First-principles data

## SrCaSn2O6 [Imm2]
rigid-ion Morse (force field) results
volume per atom: 13 Å3/atom

## CoTi [Pm-3m, #221]
RPBE results
calculated bandgap: 0.0 eV
measured: band gap 0 eV (a metal, no gap)

## Co₃MgO₄ [Amm2, #38]
rigid-ion Morse (force field) results
remark: not the ground state
GH: 20.46 GPa
modulus of elasticity (Hill average): 57.68 GPa

## tetragonal perovskite ZrSrO₃, -0.8% [001] uniaxial strain
rigid-ion Morse (force field) results
strain energy per atom: 1.069 meV/atom
uniaxial stress (+ tensile, − compressive): -3.098 GPa

## ordered Ge₀.₅Si₂.₅N₄ [Pm, #6], ε_biax = +2% in the (001) plane
GFN1-xTB (tight binding) results
strain energy per atom: 9.023 meV/atom
mean in-plane stress σ∥ (positive = tensile): 6.167 GPa

## Sn₂Ge₂SSe₃ [Pm, #6], applied [001]–[100] shear of +0.75%
r2SCAN+rVV10 results
average electron effective mass: 0.32 m₀

## TaTeSe, two-dimensional crystal, uniaxial ΔL/L0 = +1.6% along the in-plane direction orthogonal to a shortest lattice vector
PBEsol results
density of states within about 0.2 eV of the Fermi energy: 0.878 states/eV per atom
strain energy per atom: 2.045 meV/atom
uniaxial stress as force per unit width (positive for tension): 1.393 N/m

## Co₇Gd₄Ge₆ [Im-3m, #229]
PBE+U results
volume per atom: 16 Å3/atom

## rhombohedral LaGaO3 [R-3c], +1.2% biaxial strain in the (0001) plane
PBE results
volume per atom: 12 Å3/atom
measured: unstrained LaGaO3 (R-3c): volume 11.91 Å³/atom (diffraction)

## Sc₃BiSeTe₅, two-dimensional crystal
LDA results
remark: doubtful
EA: 4.5 eV

## Cs2TiF6 [P-3m1], +2.4% uniaxial strain along [1-100]
r2SCAN results
lattice constant a: 6.305 Å
lattice parameter c: 4.917 Å
mass density: 4.265 g cm⁻³
avg. NN distance rNN: 2.159 Å
smallest first-neighbour distance of fluorine: 1.884 Å
largest F–ligand distance in the first coordination shell: 1.887 Å
measured: unstrained Cs2TiF6 (P-3m1): a = 6.213, c = 5.004 Å (295 K, diffraction), density 4.1 g/cm³

## Hf₃C₂ [P6₃/mmc, #194]
r2SCAN results
mass density: 12.33 g cm⁻³
lattice constant a: 3.266 Å
mean distance between the Hf site and its first-shell neighbors: 2.275 Å

## SnNbPb₂O₆ [P4/mmm, #123]
PBE results
density of states within about 0.2 eV of the Fermi energy: 0.281 states/eV per atom

## Ge2N2O [Cmc21], +3% biaxial strain in the (001) plane, other dimensions held
LDA results
strain energy per atom: 15.10 meV/atom
mean in-plane stress σ∥ (positive = tensile): 6.224 GPa

## TiPbO₂S [P4/mmm, #123]
MACE-MPA-0 (machine-learned potential) results
bulk modulus K: 110 GPa

## CdMg₂Ge₃O₆ [Cm, #8]
HSE06@PBE results
calculated bandgap: 2.4 eV

## Pd₅B [I4/mmm, #139]
PBE results
lattice constant a: 3.113 Å
lattice parameter c: 17.69 Å
mass density: 10.52 g cm⁻³
avg. NN distance rNN: 2.266 Å
smallest first-neighbour distance of boron: 1.976 Å
largest B–ligand distance in the first coordination shell: 2.201 Å

## ScRh6C2S2 [Pm]
BLYP results
volume per atom: 15 Å3/atom

## GaIn₃Se₃S [P3m1, #156]
PBE+D3(BJ) results
lattice constant a: 3.917 Å
lattice parameter c: 16.41 Å
mass density: 5.204 g cm⁻³
avg. NN distance rNN: 2.582 Å
smallest first-neighbour distance of sulfur: 2.541 Å
largest S–ligand distance in the first coordination shell: 2.541 Å

## SnCuTi [P6₃mc, #186], applied [1-100]–[11-20] shear of +1.5%
MACE-MPA-0 (machine-learned potential) results
strain energy per atom: 0.729 meV/atom
τ: 0.909 GPa

## Bi₄Cu₂CaSr [P4mm, #99]
PBE results
remark: doubtful
density of states within about 0.2 eV of the Fermi energy: 0.483 states/eV per atom

## GeSe, sheet, +3% biaxial strain in its plane
PW91 results
calculated bandgap: 1.3 eV

## InGaAsSb [Pmm2]
PBEsol results
GH: 27.62 GPa
modulus of elasticity (Hill average): 70.58 GPa
Hill-averaged Poisson ratio: 0.278
hardness (Vickers, empirical estimate): 4.170 GPa
vL (polycrystal): 4.013 km s⁻¹
transverse wave speed cT in a polycrystalline solid: 2.226 km s⁻¹

## HgVLu [Fmm2, #42]
PBEsol results
Debye temperature (elastic): 207.9 K

## NbSe₂, two-dimensional crystal, biaxially strained in plane by +1.5%
LDA results
wavenumber of the lowest-lying optical phonon at the Brillouin zone centre (negative if imaginary): 127.1 1/cm

## Hf₂S₂SeTe [P3m1, #156]
optB88-vdW results
calculated bandgap: 0.0 eV

## ZnHfO₃ [R32, #155], +2.25% [0001] uniaxial strain
PBEsol results
hole effective mass mh* harmonically averaged over directions: 1.642 m₀
strain energy per atom: 3.238 meV/atom
uniaxial stress (+ tensile, − compressive): 4.185 GPa

## GaIn₃NSb₃ [Pmm2, #25]
WC results
density of states within about 0.2 eV of the Fermi energy: 0.200 states/eV per atom

## CoFe₂V [P4/mmm, #123]
LDA results
remark: doubtful
magnetization M: 1.1 μ_B/atom

## chalcopyrite MgSiN₂, -0.5% [001] uniaxial strain
revPBE results
volume per atom: 11 Å3/atom

## CoMnZr₂Se₂ [R3m, #160], ε_biax = -2% in the (0001) plane
PBE results
out-of-plane strain normal to (0001): 2.132 %

## YSc2AlN4 [P4/mmm]
r2SCAN results
volume per atom: 12 Å3/atom